| formula | space group | system | functional | remark | B0 [GPa] | experimental value |
|---|---|---|---|---|---|---|
| Mg2LiSc3In2 | P-4m2 | - | MACE-MPA-0 (machine-learned potential) | - | 50 | - |
| BiRuO3 | R3c, No. 161 | - | SevenNet-0 (machine-learned potential) | doubtful: it relaxed to a cell whose proportions differ from the given one's by over 8% | 116 | - |
| In5NP4 | R3m, No. 160 | - | GFN1-xTB (tight binding) | - | 66 | - |
| IrCo2Si6 | P-3m1 | - | SevenNet-l3i5 (machine-learned potential) | - | 165 | - |
| ordered Na0.5Li0.5TaO3 | R3, No. 146 | - | MACE-MPA-0 (machine-learned potential) | - | 71 | - |
| Co15Al4 | P4/mmm, No. 123 | - | SevenNet-l3i5 (machine-learned potential) | - | 158 | - |
| CsCl-type CsBr | Pm-3m | - | SevenNet-0 (machine-learned potential) | - | 12 | bulk modulus 15.8 GPa (295 K, average of room-temperature measurements in Landolt-Börnstein) |
| CsCl-type TiCu | - | keeping the TiRu lattice | MACE-MPA-0 (machine-learned potential) | - | 115 | - |
| CrNbN2 | Fd-3m | - | PET-OMat-S (machine-learned potential) | - | 300 | - |
| TaVSe5 | Pm | - | PET-MAD-S 1.6 (machine-learned potential) | - | 17 | - |
| θ-Ga2Cu | - | - | PET-OMat-S (machine-learned potential) | - | 72 | - |
| RbO3Cl | R3m, No. 160 | - | DFT (r2SCAN) | - | 20 | - |
| Pt3Ni5Si4 | P3m1, No. 156 | - | PET-OMat-S (machine-learned potential) | - | 159 | - |
| ordered Sn0.5Ge0.5 | P63/mmc, No. 194 | - | DFT-PBEsol | - | 53 | - |
| NbMnCoIn | F-43m, No. 216 | - | SevenNet-l3i5 (machine-learned potential) | - | 144 | - |
| HfSi5N8 | Pm, No. 6 | - | GFN1-xTB (tight binding) | - | 163 | - |